Calculated properties

Formula & Symmetry & Case & Functional & Remark & Theoretical band gap [eV] & expt. \\
\hline
LiBa2AgP2(11-20) surface & P-6m2 & film 8.9 angstroms in thickness & HSE06 hybrid DFT & - & 1.29 & - \\
DyMn2Ge2(100) surface & I4/mmm & film 3.9 angstroms in thickness & PBEsol+SOC & - & 0.00 & - \\
BaSrIn & - & (110) thin film, around 14 Å in thickness & HSE06 hybrid DFT & - & 0.00 & - \\
CdZn2Se3(11-20) surface & P3m1 & film 8.2 angstroms in thickness & DFT-LDA & - & 1.52 & - \\
CaIn2Ge2 & P-3m1 & - & r2SCAN meta-GGA & - & 0.00 & - \\
BaAl2Te4(100) surface & P4/nbm & film 12.7 angstroms in thickness & HSE06 hybrid DFT & - & 2.64 & - \\
Ba4SeSTe2 & Pmm2 & - & HSE06 hybrid DFT & doubtful: the k-points may have missed a band edge, or a crossing of bands & 2.25 & - \\
Sr2AlGeP & P21/m & - & PBE0-1/3 & - & 1.86 & - \\
MgCuAs & - & (11-20) thin film, ca. 8 Å thick, in the ordered crystal's own setting, outermost Mg sites occupied by Hg & HSEsol+SOC & - & 0.70 & - \\
RhIn2(101) surface & I4/mcm & film 8.6 angstroms in thickness & r2SCAN meta-GGA & - & 0.00 & - \\
ScNiSn(100) surface & Pnma & film 13.2 angstroms in thickness & HSE12 & - & 0.00 & - \\
ScInN2 & P3m1 & (11-20) surface, 5.3 Å film & r2SCAN meta-GGA & - & 1.07 & - \\
La2Sb(001) surface & Pnma & film 21.0 angstroms in thickness & WC & - & 0.00 & bulk La2Sb (I4/mmm): band gap 0 eV (a metal, no gap) \\
MnNi4Ge & - & (100) thin film, ca. 11 Å thick, in the ordered crystal's own setting, outermost Ni sites occupied by Fe & HSE06 hybrid DFT & - & 0.00 & - \\
TaRuCoGa & F-43m & (110) surface, 6.4 Å film & HSE06 hybrid DFT & - & 0.00 & - \\
rhombohedral BaCeO3 & R-3c & (11-20) surface, 9.4 Å film & HSE06 hybrid DFT & - & 4.03 & bulk BaCeO3 (perovskite, Pnma): band gap 3.2 eV \\
MgNbCo2(110) surface & P4/mmm & film 8.6 angstroms in thickness & HSE06 hybrid DFT & - & 0.00 & - \\
RuCo2PtSi2 & P4mm & - & TASK & - & 0.00 & - \\
Cs2Rb2OBr2 & I4/mmm & - & DFT-LDA & - & 0.78 & - \\
ordered Sn0.25Si0.75O2 & P-4m2 & - & HSE06 hybrid DFT & - & 5.58 & - \\
Ag2Cu7Al3(010) surface & Imm2 & film 16.6 angstroms in thickness & HSE06 hybrid DFT & - & 0.00 & - \\
LaMn2B2 & Fmmm & - & BLYP & - & 0.00 & - \\
Ru3GeSi2(110) surface & P4/mmm & film 8.3 angstroms in thickness & HSE06 hybrid DFT & - & 0.00 & - \\
BeCdZnTe3(11-20) surface & P3m1 & film 4.3 angstroms in thickness & HSE12 & - & 3.52 & - \\
monoclinic NaSbS2(001) surface & - & film 5.7 angstroms in thickness & HSEsol & - & 1.75 & NaSbS2 (C2/c): optical gap 1.73 eV (at room temperature, by diffuse reflectance, on a powder) \\
TaRhCoZn & F-43m & (110) surface, 6.4 Å film & DFT (PBEsol) & - & 0.00 & - \\
Ti3V2Mo & Cmmm & - & r2SCAN+SOC & not the ground state; doubtful & 0.00 & - \\
Co(0001) surface & P6/mmm & film 8.0 angstroms in thickness & DFT-LDA & - & 0.00 & bulk Co (P63/mmc): band gap 0 eV (a metal, no gap) \\
ordered In0.2Al0.8N(100) surface & I-4 & film 10.6 angstroms in thickness & HSE06 hybrid DFT & - & 1.91 & In0.2Al0.8N (alloy, P63mc): band gap 4.44 eV (film, in the basal plane, 300 K, spectroscopic ellipsometry) \\
TiMnS4 & P2/m & - & rVV10 & - & 0.00 & - \\
Ca3Pt3Ni2PdGe6 & F222 & - & r2SCAN meta-GGA & - & 0.00 & - \\
Cd3ZnS3Te & Cm & - & HSE06 hybrid DFT & - & 1.19 & - \\